First-principles data

| compound | space group | system | functional | remark | result | observed |
|---|---|---|---|---|---|---|
| Mo3FeAl2C2 | Cm | - | DFT (r2SCAN) | doubtful: a missing or small moment may come from starting with too little spin, or none | lattice constant c 13.05 Å; density 6.972 g/cm³; mean distance to the nearest neighbour 2.208 Å; mean distance from Fe to its 3 nearest neighbours 1.865 Å | - |
| Ti2CuH2 | I4/mmm | Ni_Cu, 1 of 5 replaced | DFT (r2SCAN) | doubtful | lattice constant a 3.010 Å; lattice constant c 10.93 Å | - |
| RhGaSe3 | - | neutral Ga vacancy in a sheet, 20-atom cell | DFT (PBEsol) | - | work function 5.31 eV | - |
| SrPdNiGa5 | Imm2 | (010) facet, film 14.2 angstroms in thickness | DFT (LDA) | doubtful: it includes the strain energy of another functional's geometry | surface energy 1.32 J/m2 | - |
| In3AlN2As2 | Pm | As_In^{0} (site 2 of 6), 32-atom supercell, elemental reference states | DFT (PBEsol) | - | formation energy 0.80 eV | - |
| Sr5Al5Sn | P-6m2 | Vac_Al^{0} (6-fold site), simulation box of 44 atoms | hybrid DFT (HSE06) | - | density of states within about 0.4 eV of the Fermi level 0.269 states/eV per atom | - |
| Ag2SeO4 | Fddd | - | DFT (PBEsol) | doubtful: it relaxed to a cell whose proportions differ from the given one's by over 8% | formation energy -0.44 eV/atom | formation enthalpy = -396 kJ/mol, or -0.5863 eV/atom (298.15 K) |
| MnGaGe | I4/mmm | (001) facet, film 11.5 angstroms in thickness | DFT (PBEsol) | - | surface energy 1.33 J/m2 | - |
| V2MoAu | P4/mmm | (110) surface, 4.4 Å film | r2SCAN+D3(BJ)+SOC | - | work function 4.58 eV | - |
| LiH3Si2O6 | Fdd2 | - | MACE-MPA-0 (machine-learned potential) | - | volume 10.6 Å³/atom | - |
| NbAsO5 | P4/n | (100) surface, 6.6 Å film | HSE12+SOC | - | theoretical smallest direct gap 5.099 eV | - |
| Li4HF3 | Pm-3m | Vac_F^{0}, 32-atom supercell, elemental reference states | SevenNet-l3i5 (machine-learned potential) | - | formation energy 5.86 eV | - |
| TiRhCo4 | F-43m | - | AM05 | - | density of states within about 0.4 eV of the Fermi level 1.292 states/eV per atom; spin polarisation near the Fermi level -56.79 %; largest spin moment on one atom 1.496 μB | - |
| HfTiW14 | Cmmm | Vac_W^{0} (site 5 of 6), 32-atom supercell, elemental reference states | DFT (PBEsol) | - | formation energy 4.67 eV | - |
| Bi3SbS2Te4 | P1 | neutral H interstitial, 30-atom cell | TASK | - | theoretical widest gap near the Fermi level 0.945 eV; theoretical gap between filled and empty levels 0.000 eV | - |
| BaIrGe | P4/nmm | (100) surface, 4.2 Å film | DFT (PBEsol) | doubtful | density of states within about 0.2 eV of the Fermi level 0.915 states/eV per atom | - |
| Cu5Si | P-62m | - | vdW-DF2 | - | density of states within about 0.4 eV of the Fermi level 0.322 states/eV per atom | - |
| L12 Fe3Ge | - | - | hybrid DFT (HSE06) | - | density of states within about 0.4 eV of the Fermi level 0.316 states/eV per atom; spin polarisation near the Fermi level -17.96 %; largest spin moment on one atom 2.950 μB | ordered moment = 2.2 μB (for Fe, by magnetisation measurements) |
| Ti2MoPd | P4/mmm | Mn_Mo, 1 of 8 replaced | DFT (r2SCAN) | - | substitution energy 0.21 eV | - |
| CoPt4 | - | slab cut parallel to the (10-11) plane, approx. thickness: 7 Å, orientation: {733} (parent cubic basis) | DFT (PBEsol) | - | net magnetic moment 0.55 μB/atom | - |
| BaMgAg | I4/mmm | neutral Mg interstitial, 30-atom cell, from the pure elements | DFT (PBEsol) | - | formation energy 1.14 eV | - |
| Rb2NaRhBr6 | - | slab cut parallel to the (10-10) plane, ~13 Å thick, indexed on the ordered crystal's axes, outermost Rb replaced by Cs | sX-LDA | - | ionization energy 6.40 eV | - |
| LaMnSbO6 | P312 | (11-20) surface, 5.1 Å film | vdW-DF-cx | - | electron affinity 4.80 eV | - |
| In4AlN3P2 | R3m | - | r2SCAN+SOC | - | density of states within about 0.4 eV of the Fermi level 0.072 states/eV per atom | - |